Calculations on Sc6Mg3O (R-3m, rhombohedral) with r2SCAN yield a V/N of 21.4 Å^3/atom.

Calculations on CdIn7 (Fm-3m, cubic) with r2SCAN yield a V/N of 25.8 Å^3/atom.

Calculations on Ga8BiAs7 (F-43m, cubic) with r2SCAN yield a V/N of 23.8 Å^3/atom.

Calculations on Sr2CoOsO6 (I4/m, tetragonal) with r2SCAN yield a V/N of 12.1 Å^3/atom.

Calculations on CsSrI3 (Cmcm, orthorhombic) with r2SCAN+rVV10 yield a V/N of 46.7 Å^3/atom.

With r2SCAN, we obtain for MgNi4Al3 (R-3m, rhombohedral) a V/N of 12.1 Å^3/atom.

Calculations on Y2ZrO5 (C2/c, monoclinic) with r2SCAN+rVV10 yield a V/N of 13.6 Å^3/atom.

With r2SCAN+rVV10, we obtain for NdGaTe2 (P21/m) a V/N of 28.2 Å^3/atom.

With r2SCAN, we obtain for MnFeB2 (Amm2) a V/N of 8.3 Å^3/atom.

With r2SCAN+rVV10, we obtain for CsDyS2 (P63/mmc, hexagonal) a V/N of 28.5 Å^3/atom.

Calculations on ZrNiCuZn (F-43m, cubic) with r2SCAN yield a V/N of 14.3 Å^3/atom.

With HSE06, we obtain for HgGaON (Pca21, orthorhombic) a V/N of 13.9 Å^3/atom.

Calculations on Cd2MnTe3 (P3m1) with r2SCAN yield a V/N of 34.0 Å^3/atom.

Calculations on Nb2Mn3Ir (P63/mmc, hexagonal) with r2SCAN yield a V/N of 14.9 Å^3/atom.

Calculations on Ti4Al2CO (P-3m1) with HSE06 yield a V/N of 13.2 Å^3/atom.

With r2SCAN, we obtain for PdCu8 (I4/mmm, tetragonal) a V/N of 11.9 Å^3/atom.

Calculations on Mg3Sb2 (P-3m1, trigonal) with r2SCAN+rVV10 yield a V/N of 25.9 Å^3/atom. Experiment gives it a volume of 26.18 Å³/atom (diffraction).

Calculations on monoclinic Ga2Se3 with r2SCAN yield a V/N of 25.2 Å^3/atom. When it is measured, the volume is 24.56 Å³/atom (diffraction).

With r2SCAN+rVV10, we obtain for Hf6C5 (C2/m, monoclinic) a V/N of 13.6 Å^3/atom.

Calculations on SrNiAl4 (Pmma, orthorhombic) with r2SCAN yield a V/N of 19.1 Å^3/atom.

With r2SCAN+U, we obtain for AuVO4 (P-1, triclinic) a V/N of 12.0 Å^3/atom.

With r2SCAN, we obtain for NdBO3 (P-1) a V/N of 12.2 Å^3/atom. As measured, it has a volume of 12.10 Å³/atom (293 K, diffraction).

With HSE06, we obtain for Ca6ZrO8 (Fm-3m, cubic) a V/N of 14.5 Å^3/atom.

Calculations on CoNbO4 (C2/m) with r2SCAN+U yield a V/N of 11.8 Å^3/atom. When CoNbO4 (C2/m) is measured, the volume is 11.76 Å³/atom (diffraction).